DFT results

CrSn2 (P6222), +1.5% biaxial strain in the (0001) plane | SevenNet-0 (machine-learned potential) | average volume per atom 22.3 Å³ per atom [measured: unstrained CrSn2 (Fddd): volume = 19.60 Å³/atom (diffraction)]
NaZnP (P-6m2) | BEEF-vdW | average volume per atom 21.3 Å³ per atom
Hf3ZrO8 (P-4m2) | DFT (PBEsol) | average volume per atom 10.9 Å³ per atom
C14H14N4O6 (P-1), -1.5% uniaxial strain along [100] | PET-MAD-S 1.6+D3(BJ) (machine-learned potential) | average volume per atom 8.7 Å³ per atom [measured: unstrained C14H14N4O6 (P-1): volume = 9.08 Å³/atom (100 K, diffraction)]
CrCa$_2$P$_3$ (P$\bar{1}$, No. 2), ε$_{biax}$ = -1% in the (001) plane | r2SCAN meta-GGA | average volume per atom 20.2 Å³ per atom
ZnCd$_3$S$_3$Te (P3m1, No. 156) | r2SCAN meta-GGA | average volume per atom 26.1 Å³ per atom
Ni$_4$CoY$_2$Si$_3$ (P$\bar{4}$m2, No. 115) | DFT (PBEsol) | average volume per atom 14.4 Å³ per atom
ordered Hf$_{0.5}$Zr$_{0.5}$Zn$_2$ (Immm, No. 71) | r2SCAN meta-GGA | average volume per atom 16.7 Å³ per atom
AgC6F5 (Cmcm) | PET-MAD-S 1.6+D3(BJ) (machine-learned potential) | average volume per atom 12.8 Å³ per atom [measured: volume = 13.15 Å³/atom (173 K, diffraction)]
In3P2As (P-4m2), P-4m2 order with 22% unlike pairs | GFN1-xTB (tight binding) | average volume per atom 27.0 Å³ per atom
WCoAs$_2$ (P6$_3$/mmc, No. 194) | r²SCAN-L | average volume per atom 15.1 Å³ per atom
TaMoTiC$_3$ (P3m1, No. 156), under uniaxial strain of -1% in the [0001] direction | MACE-MPA-0 (machine-learned potential) | average volume per atom 10.6 Å³ per atom